First-principles data

- K2MgC2O6 in R-3m: optB86b-vdW elastic tensor component C33 63.8 GPa, elastic tensor component C44 8.7 GPa, elastic tensor component C66 60.1 GPa
- GdC2 in I4/mmm: r²SCAN0 mean atomic volume 14.5 A^3/atom
- antifluorite Na2Se, lattice parameters and atomic positions from r2SCAN+rVV10: G0W0 and the Bethe-Salpeter equation, for the lowest exciton, which may be dark or indirect calculated optical bandgap 3.89 eV
- VCl3 in R-3: revPBE (remark: it relaxed far from the starting structure) ΔH_f -1.23 eV/atom; vs experiment: formation enthalpy = -138 kcal/mol (298 K)
- B6P in R-3m: optB88-vdW ΔH_f -0.31 eV/atom; vs experiment: formation enthalpy = -129.7 kJ/mol, or -0.19204 eV/atom (298 K, from white phosphorus; uncertainty up to 25 kcal/mol; assumed Debye temperature used, vapour equilibrium)
- AlB2-type ThSi2: HSEsol ΔH_f -0.69 eV/atom; vs experiment: formation enthalpy = -174.1 kJ/mol (hexagonal, 298 K)
- CuBaTeF in P4/nmm: RPBE ΔH_f -1.88 eV/atom
- FeGdO3 perovskite: DFT (PBEsol) (remark: the highest polar mode's) zone-center transverse-optic mode frequency ω_TO 514 cm^-1
- AgTlSe2 in P-31m: r²SCAN0 (remark: it relaxed far from the starting structure) ΔH_f 0.08 eV/atom
- CdCl2-type NiI2 in R-3m: HSE06 hybrid DFT calculated electronic band gap 2.45 eV; vs experiment: optical gap = 1.25 eV (charge-transfer gap)
- Au: r²SCAN+rVV10 elastic tensor component C33 184 GPa, elastic tensor component C44 31.6 GPa, elastic tensor component C66 31.6 GPa; vs experiment: C44 = 42 GPa (cubic, single crystal, 296.5 K)
- rock-salt LiBr in Fm-3m: DFT-LDA (remark: without LO-TO splitting) highest optical phonon frequency at Γ 196 cm^-1; vs experiment: LiBr (Fm-3m): highest zone-centre phonon = 171 cm⁻¹ (film, 295 K, far-infrared transmission minimum)
- PdGd in Cmcm: BEEF-vdW spin moment per Gd atom 6.96 Bohr magnetons
- MgIn2S4 in Imma: r²SCAN+D3 unit cell dimension a 7.628 Å, b lattice parameter 7.539 Å, c-axis lattice parameter 10.681 Å
- rock-salt KBr in Fm-3m: r²SCAN+D3 zone-center transverse-optic mode frequency ω_TO 123 cm^-1; vs experiment: zone-centre TO phonon = 114 cm⁻¹
- AlSb in F-43m: optB88-vdW ΔH_f -0.26 eV/atom; vs experiment: formation enthalpy = -50.2 kJ/mol (zincblende, 300 K)
- alpha-Bi2Mg3 in P-3m1: revPBE+D3 isotropic modulus of rigidity 19.9 GPa, isotropic Young's modulus 51.7 GPa, aggregate Poisson's ratio 0.302, elastic tensor component C11 69.1 GPa, elastic tensor component C12 38.3 GPa, elastic tensor component C13 24.0 GPa; vs experiment: shear modulus = 13.4 GPa (resonant ultrasound spectroscopy), Young's modulus = 36 GPa (by resonant ultrasound spectroscopy)
- KH3Se2O6 in Pbcn: optB86b-vdW mean atomic volume 12.9 A^3/atom
- CuP2 in P21/c: r2SCAN meta-GGA unit cell dimension a 5.769 Å, b lattice parameter 4.793 Å, c-axis lattice parameter 7.506 Å, angle β between lattice vectors a and c 112.53 °; vs experiment: a = 5.8, b = 4.806, c = 7.526 Å (X-ray diffraction, on the paper's own axes)
- mixed-valence perovskite AuCsI3, lattice parameters and atomic positions from r2SCAN+rVV10: DD-r²SCANH (remark: without spin–orbit coupling, which may invert its bands) calculated electronic band gap 0.79 eV; vs experiment: optical gap = 1.31 eV (distorted perovskite, optical reflectivity)
- Fe12SrO19 in P63/mmc: DFT (PBEsol) ΔH_f -1.42 eV/atom
- chalcopyrite MnGeAs2: HSEsol calculated direct gap E_g^dir 1.98 eV
- FeBiBa2S5 in Pnma: r²SCAN+rVV10 spin moment per Fe atom 3.47 Bohr magnetons; vs experiment: ordered moment = 3.78 μB (orthorhombic Pnma, for Fe, neutron powder diffraction)
- Cd2SrSb2 in P-3m1: AM05 calculated electronic band gap 0.00 eV